First-principles data

Task: estimate the r²SCAN+rVV10 result for Th3SnSe7 [Pm].
Answer: volumetric mass density 7.30 g/cm^3 and energy of cohesion 5.44 eV per atom

Q: What does r²SCAN+D4 give for Si(NH3)H3I [Pmn21]?
A: The mean atomic volume is 13.9 Å³ per atom.

Task: estimate the DFT (r2SCAN) result for hexagonal CdLi2Si [P6_3/mmc].
Answer: modulus of rigidity 34 GPa and modulus of elasticity 81 GPa

Task: estimate the r²SCAN+U result for monoclinic F7GaLiMn [C2].
Answer: magnetic moment per atom 0.00 μ_B/atom

Task: estimate the DFT (r2SCAN) result for orthorhombic Fe2MnSn [Cmcm].
Answer: magnetic moment per atom 2.15 μ_B/atom
Measurements on Fe2MnSn (P63/mmc) find a saturation moment per atom of 1.468 μB (polycrystal, 10 K).

Task: estimate the DFT (r2SCAN) result for rhombohedral NiPd [R-3m].
Answer: calculated band-gap energy 0.00 eV

Task: estimate the DFT-PBE result for LaNbO4 [I41/a].
Answer: E_f -3.15 eV per atom

Q: What does PBEsol+DMFT at 600 K give for monoclinic Br6CdRu [C2] (double counting: following, kelvin: 600)?
A: The relative spectral weight of the magnetic ions at the poorer edge of that gap is 0.0 %.

Q: What does DFT (r2SCAN) give for orthorhombic CoNiSi [Pnma]?
A: The volumetric mass density is 7.59 g/cm^3, the E_hull (compound itself excluded from the hull) is 6 meV/atom, the energy of cohesion is 5.10 eV per atom and the density of states at the Fermi energy is 0.51 per eV per atom.

Task: estimate the DFT (r2SCAN) result for triclinic Ga2Ge3Os3 [P-1].
Answer: volumetric mass density 12.59 g/cm^3, E_hull (compound itself excluded from the hull) 53 meV/atom and energy of cohesion 5.29 eV per atom

Task: estimate the r²SCAN+rVV10 result for hexagonal Al2Ba3C12 [P-6m2].
Answer: magnetic moment per atom 0.00 μ_B/atom

Q: What does DFT-PBE give for tetragonal Cr3F12K4 [P4/mmm]?
A: The E_f is -2.70 eV per atom.